{"compound": "tetragonal KAgSe (potassium silver selenide)", "space_group": "P4/nmm, tetragonal", "method": "DFT-LDA", "formation energy [eV per atom]": -0.7}
{"compound": "tetragonal Y-Hf-Cu compound Y3HfCu2", "space_group": "P4/mmm, tetragonal", "method": "GGA-PBEsol", "bulk modulus [GPa]": 75}
{"compound": "tetragonal Ba-Ga-In compound BaGa3In", "space_group": "I4mm, tetragonal", "method": "MS2", "calculated band gap [eV]": 0.0}
{"compound": "monoclinic YWN3 (yttrium tungsten nitride)", "space_group": "Pm, monoclinic", "method": "GGA-PBEsol", "hole mass (harmonic mean over directions) [m_e]": 0.372, "shear modulus (Hill average) [GPa]": 42.61, "Young's modulus (Hill average) [GPa]": 116.0, "Poisson's ratio (Hill average)": 0.361, "longitudinal speed of sound in a polycrystal [km/s]": 5.292}
{"compound": "Rb2SnF2Cl4", "space_group": "C2/m", "method": "r²SCAN", "mean electron effective mass [electron masses]": 0.73}
{"compound": "tetragonal ZrGa2Si (zirconium gallium silicide)", "space_group": "P4/mmm, tetragonal", "method": "GGA-PBEsol", "bulk modulus [GPa]": 109}
{"compound": "orthorhombic molybdenum trisulfide (MoS3)", "space_group": "Imma, orthorhombic", "system": "(001) biaxial strain, ε = +1%", "method": "GFN1-xTB (tight binding)", "density of states within about 0.2 eV of the Fermi level [states/eV per atom]": 0.500, "energy relative to the unstrained cell [meV/atom]": 1.649, "mean in-plane stress, positive in tension [GPa]": 1.574}
{"compound": "monoclinic C2HgN2Te2", "space_group": "P2_1/c, monoclinic", "method": "HSE06+D3", "lowest optical phonon at the zone centre (negative if imaginary) [cm⁻¹]": 17.47}
{"compound": "tetragonal Ti-W-Co compound Ti4WCo3", "space_group": "P4/mmm, tetragonal", "method": "MS0", "formation energy [eV per atom]": -0.3}
{"compound": "orthorhombic Co-Cu-Al compound CoCuAl2", "space_group": "Pmc2_1, orthorhombic", "method": "r²SCAN", "density of states within about 0.2 eV of the Fermi level [states/eV per atom]": 0.395}
{"compound": "AlB2", "space_group": "P6/mmm", "system": "+1.2% uniaxial strain along [11-20]", "lab value": "unstrained AlB2 (hexagonal AlB2-type, P6/mmm): highest zone-centre phonon 980 cm⁻¹ (Raman scattering)", "method": "HSE", "remark": "without LO-TO splitting", "highest zone-center phonon frequency [cm⁻¹]": 1010}
{"compound": "monoclinic ordered In0.5Ga0.5Te0.25Se0.5S0.25", "space_group": "Cm, monoclinic", "method": "optPBE-vdW", "volume [Å³ per atom]": 30}
{"compound": "tetragonal In3BP4", "space_group": "P-4m2, tetragonal", "method": "MACE-MPA-0 (machine-learned potential)", "elastic constant C44 [GPa]": 34.91, "Poisson's ratio (Hill average)": 0.335, "Vickers hardness (empirical estimate) [GPa]": 4.224, "longitudinal speed of sound in a polycrystal [km/s]": 5.054, "transverse speed of sound in a polycrystal [km/s]": 2.515, "elastic Debye temperature [K]": 297.7}
{"compound": "hexagonal CaCuAs (calcium copper arsenide)", "space_group": "P6_3/mmc, hexagonal", "method": "vdW-DF3-opt1", "remark": "doubtful: the average over energy may be far from the value at the Fermi level itself, and can even change the other way", "density of states within about 0.2 eV of the Fermi level [states/eV per atom]": 0.153}
{"compound": "Nb4C2SeSTe2", "space_group": "Cm", "system": "+1.5% biaxial strain in the (100) plane", "method": "rVV10", "volume [Å³ per atom]": 19}
{"compound": "rhombohedral La-Pt-Al compound LaPt4Al3", "space_group": "R-3m, rhombohedral", "system": "(11-20) biaxial strain, ε = +1.5%", "method": "optB88-vdW", "density of states within about 0.2 eV of the Fermi level [states/eV per atom]": 0.275}
{"compound": "infinite-layer CuSrO2", "system": "shear strain of +2.25% between the [110] and [001] directions", "method": "HSE", "density of states within about 0.2 eV of the Fermi level [states/eV per atom]": 0.140, "energy relative to the unstrained cell [meV/atom]": 1.051, "shear stress [GPa]": 1.134}
{"compound": "RbLuIn2I6", "space_group": "R3", "method": "MACE-MPA-0 (machine-learned potential)", "volume [Å³ per atom]": 50}
{"compound": "tetragonal Sc-Pd-Ni compound Sc3Pd2Ni", "space_group": "P4/mmm, tetragonal", "system": "-2% axial strain in the [110] direction", "method": "optB88-vdW", "density of states within about 0.2 eV of the Fermi level [states/eV per atom]": 0.649, "uniaxial stress, positive in tension [GPa]": -2.298}
{"compound": "tetragonal YCu3P (yttrium copper phosphide)", "space_group": "I4mm, tetragonal", "method": "PET-OMAD-S (machine-learned potential)", "bulk modulus [GPa]": 117}
{"compound": "B2 RuTi", "system": "-4.5% uniaxial deformation along [111], cell otherwise fixed", "method": "OFR2", "density of states within about 0.2 eV of the Fermi level [states/eV per atom]": 0.236, "mean Fermi velocity [10⁵ m/s]": 7.587, "energy relative to the unstrained cell [meV/atom]": 37.98, "uniaxial stress, positive in tension [GPa]": -19.17}
{"compound": "B19 TiAu", "space_group": "Pmma", "system": "+0.5% biaxial strain in the (001) plane", "method": "HSE", "remark": "without LO-TO splitting", "highest zone-center phonon frequency [cm⁻¹]": 223}
{"compound": "tetragonal Rb2AgNbO4 (rubidium silver niobium oxide)", "space_group": "I-4, tetragonal", "method": "MACE-MPA-0 (machine-learned potential)", "elastic constant C44 [GPa]": 11.45, "highest zone-centre vibration of the computed cell [cm⁻¹]": 740.9, "Poisson's ratio (Hill average)": 0.387, "longitudinal speed of sound in a polycrystal [km/s]": 3.312, "transverse speed of sound in a polycrystal [km/s]": 1.422, "elastic Debye temperature [K]": 173.3}
{"compound": "trigonal SrLaAg2Sb2 (strontium lanthanum silver antimonide)", "space_group": "P-3m1, trigonal", "method": "SevenNet-l3i5 (machine-learned potential)", "shear modulus (Hill average) [GPa]": 17.83, "Young's modulus (Hill average) [GPa]": 47.83, "elastic constant C11 [GPa]": 93.28, "elastic constant C12 [GPa]": 49.99, "elastic constant C13 [GPa]": 35.16, "elastic constant C33 [GPa]": 53.24}